Calculated properties

Q: What does r2SCAN give for Y3RhNi(010) (P21/m, monoclinic) (film 7.9 angstroms in thickness)?
A: The surface energy per unit area is 1.2 J/m2.

Task: estimate the r2SCAN result for a palladium dopant on a nickel site (PdNi) in rhombohedral perovskite LaNiO3 (substituted fraction x = 1/8).
Answer: N(E) within ~0.4 eV of EF 0.281 states/eV per atom

Q: What does PBEsol+DMFT give for Sc3PdSn2 (P4/mmm, tetragonal)?
A: The max. long-lived d moment (PM state) is 0.021 μB, the maximum instantaneous local moment of a d shell is 0.749 μB and the quasiparticle mass renormalization is 1.002.

Q: What does optPBE-vdW give for a magnesium dopant on a manganese site (MgMn) in MnPd5S (P4/mmm, tetragonal) (substituted fraction x = 1/4) (remark: doubtful: it includes the strain energy of another functional's geometry)?
A: The substitutional energy is -1.4 eV.

Q: What does PBEsol give for the (101) surface of CaBi2F8 (I4/mmm) (10.0 Å film)?
A: The computed direct band gap is 4.288 eV.

Task: estimate the PBEsol+DMFT result for Rh4Co5(100) (I4/mmm, tetragonal) (film 7.7 angstroms in thickness).
Answer: computed electronic band gap 0.0 eV

Q: What does WC give for In2AsSb (Pmc21, orthorhombic)?
A: The computed electronic band gap is 0.0 eV.
When InAs0.50Sb0.50 (alloy, zinc blende, F-43m) is measured, the band gap is 0.11 eV (film, 5 K, magneto-infrared transmission).

Q: What does v2-sregTM give for TaSn2PtSe8 (Pm, monoclinic)?
A: The N(E) within ~0.4 eV of EF is 0.233 states/eV per atom.

Task: estimate the OFR2 result for TiW2NbO8 (Cmm2, orthorhombic).
Answer: N(E) within ~0.4 eV of EF 0.333 states/eV per atom

Task: estimate the PBEsol+DMFT result for ErNi2Ge2(100) (I4/mmm, tetragonal) (film 4.0 angstroms in thickness).
Answer: max. long-lived d moment (PM state) 0.058 μB, maximum instantaneous local moment of a d shell 0.989 μB and quasiparticle mass renormalization 1.148

Q: What does PET-MAD-S 1.6 (machine-learned potential) give for AgBC4P4 (P-43m, cubic)?
A: The formation enthalpy is 1.0 eV/atom.

Q: What does r2SCAN-L give for 1T-NbSe2 (P-3m1, trigonal)?
A: The N(E) within ~0.4 eV of EF is 0.556 states/eV per atom.